DFT results

Calculations on Ag2GaAlS4 in I-4 (under biaxial strain of +0.8% in the (001) plane) with r2SCANh+D4 yield a calculated E_gap of 2.6 eV.
Calculations on Cs2CuBiCl6 in P4/mmm with revPBE+D3(BJ) (remark: doubtful: it includes the strain energy of another functional's geometry) yield a ΔEf of -1.4 eV atom⁻¹.
Calculations on SnGe5N8 in F-43m (+1.6% uniaxial strain parallel to [001]) with DFT-PBE yield an average volume per atom of 11 Å^3/atom.
With DFT-PBE, we obtain for Sc2Ge2Se5 in P-3m1 a reciprocal of the direction-averaged inverse hole effective mass of 0.636 m₀.
Calculations on LuVHg in Fmm2 (-2% biaxial strain in the (010) plane) with DFT-PBEsol (remark: doubtful) yield an elastic strain energy of 11.00 meV atom⁻¹.
Calculations on WMoSi2C4 in P3m1 (+0.5% biaxial strain in the (0001) plane) with DFT-PBEsol yield a unit cell dimension a of 3.107 angstrom, a unit-cell edge length c of 10.98 angstrom, a mass per unit volume of 6.945 g/cm³, an average distance from each atom to its closest neighbor of 1.921 angstrom, a shortest bond length from W to its first coordination sphere of 2.008 angstrom and a longest W bond length in the first coordination shell of 2.098 angstrom.
Calculations on EuFe2PAs in I4mm (-0.8% uniaxial strain parallel to [100]) with SevenNet-0 (machine-learned potential) yield an elastic strain energy of 0.320 meV atom⁻¹ and a stress along the uniaxial loading direction (positive for tension) of -0.788 GPa.
With DFT-PBEsol, we obtain for Cu2ScAlO4 in P-3m1 an average volume per atom of 11 Å^3/atom.
With DFT-PBE, we obtain for Ge3Sn in P3m1 a mass per unit volume of 5.197 g/cm³, an average distance from each atom to its closest neighbor of 2.561 angstrom, a unit cell dimension a of 4.229 angstrom, a unit-cell edge length c of 13.89 angstrom and an average of the 4 shortest interatomic distances from the Sn site of 2.641 angstrom.
With DFT-r2SCAN, we obtain for In2Al2As3Bi in Pm a calculated direct gap Eg,dir of 0.307 eV.
Calculations on CsPbCl2Br perovskite in P4/mmm (-1% uniaxial strain parallel to [100]) with revPBE yield an electron effective mass of 0.22 m₀.
Calculations on YRu2RhSi2 in Cmmm (applied [100]–[001] shear of +3.38%) with DFT (LDA) yield a calculated E_gap of 0.0 eV.
Calculations on Fe3Pt4Ni5 in Pmmm with PW91 yield a net spin moment of 1.1 Bohr magnetons per atom.
With DFT-PBE, we obtain for Be2CrCo in Fm-3m a DOS within ~0.2 eV of EF of 0.868 states/eV per atom, a Fermi-surface average of vF of 3.487 10⁵ m/s, a DOS spin polarization near EF of 16.95 % and a largest on-site spin moment of 2.160 μ_B.
Calculations on BeGeAs2 in R3m with PET-MAD-S 1.6 (machine-learned potential) (remark: without LO-TO splitting) yield a highest optical phonon frequency at Γ of 525 1/cm.
With PET-OMat-S (machine-learned potential), we obtain for B20-type MnGe an average volume per atom of 14 Å^3/atom.
With r2SCAN+D3(BJ), we obtain for Ge3Si3N8 in Cc (P = 10 GPa) (remark: doubtful) a reciprocal of the direction-averaged inverse hole effective mass of 1.371 m₀.
When Ti4FeS8 (C2/m) at ambient pressure is measured, the volume is 17.82 Å³/atom (diffraction). Calculations on Ti4FeS8 in C2/m (P = 5 GPa) with CHGNet 0.3.0 (machine-learned potential) yield an average volume per atom of 16 Å^3/atom.
Calculations on a nanosheet of WReS4 (-1% in-plane uniaxial strain perpendicular to the shortest lattice vector) with DFT-PBE yield an electron work function of 4.3 eV.
Calculations on TiMoCo2Si2 in Pmn21 with DFT-PBE yield a unit cell dimension a of 3.590 angstrom, a lattice parameter b of 6.122 angstrom, a unit-cell edge length c of 6.961 angstrom, a mass per unit volume of 6.900 g/cm³ and an average distance from each atom to its closest neighbor of 2.369 angstrom.
Calculations on TaSSe in P63mc (P = 1 GPa) with r2SCAN+rVV10 yield a DOS within ~0.2 eV of EF of 0.778 states/eV per atom.
Calculations on BaSrTi2O6 in Amm2 (-1.5% uniaxial strain parallel to [001]) with rigid-ion Morse (force field) (remark: doubtful) yield an average volume per atom of 12 Å^3/atom.
Calculations on Pt2PdNiSi4 in Pm with MACE-MPA-0 (machine-learned potential) (remark: without LO-TO splitting) yield a highest optical phonon frequency at Γ of 387 1/cm.
Calculations on TaVP2 in Pmm2 with PET-MAD-S 1.6 (machine-learned potential) yield an average volume per atom of 15 Å^3/atom.
Calculations on MnFe2Pd4Ni5 in Pmm2 (under biaxial strain of -2% in the (001) plane) with DFT-PBEsol yield a longest Ni bond length in the first coordination shell of 2.698 angstrom and a relative change in the (001) interplanar spacing of 2.285 %.
Calculations on CdSn2O3 in C2/m (-1.2% uniaxial strain parallel to [010]) with DFT-r2SCAN yield a unit cell dimension a of 9.998 angstrom, a lattice parameter b of 5.422 angstrom, a unit-cell edge length c of 8.542 angstrom, a mass per unit volume of 6.250 g/cm³, an average distance from each atom to its closest neighbor of 2.154 angstrom and a shortest bond length from Sn to its first coordination sphere of 2.121 angstrom.
With DFT (LDA), we obtain for D022-TiGa3 (under biaxial strain of +1.6% in the (100) plane, other dimensions fixed) a DOS within ~0.2 eV of EF of 0.363 states/eV per atom and a Fermi-surface average of vF of 5.492 10⁵ m/s.
With PET-OMat-S (machine-learned potential), we obtain for Mo3CrN4 in P2/m (under biaxial strain of +1% in the (001) plane) an average volume per atom of 10 Å^3/atom.
Calculations on WSnSe4 in Pmn21 with DFT-r2SCAN yield a DOS within ~0.4 eV of EF of 0.363 states/eV per atom.
With PBE+D3(BJ), we obtain for CuGaSSe in P-6m2 a ΔEf of -0.3 eV atom⁻¹.
Measurements on LaTe (Fm-3m) find a bulk modulus of 60.6 GPa. With DFT-PBE, we obtain for rock-salt LaTe in Fm-3m a bulk modulus B of 57 GPa.
Calculations on a nanosheet of In6Se5S (uniaxially strained by +2% along a shortest lattice vector, transverse dimensions unchanged) with r2SCAN+D3(BJ) yield an electron effective mass of 0.20 m₀.